Task: estimate the B3LYP result for galena (PbS) (#225).
Answer: Debye temperature 227 K
As measured, it has a Debye temperature of 227 K (200 K, calorimetric).

Task: estimate the revPBE result for gamma-Ge₃N₄ (#227).
Answer: isotropic shear modulus 153 GPa, isotropic Young's modulus 367 GPa, isotropic Poisson's ratio 0.199, elastic constant C11 333 GPa, elastic constant C12 138 GPa and elastic constant C13 138 GPa
In experiments on it, the shear modulus is 188 GPa (laser ultrasonics).

Task: estimate the optB88-vdW result for CaC₂ (#139).
Answer: formation energy -0.2 eV per atom
In the lab, it shows a formation enthalpy of -14.1 kcal/mol (tetragonal).

Q: What does r²SCANh give for Co₃O₄ (#227) (remark: without LO-TO splitting)?
A: The highest zone-center phonon is 721 cm⁻¹.
When it is measured, the highest zone-centre phonon is 691 cm⁻¹ (normal cubic spinel, Raman).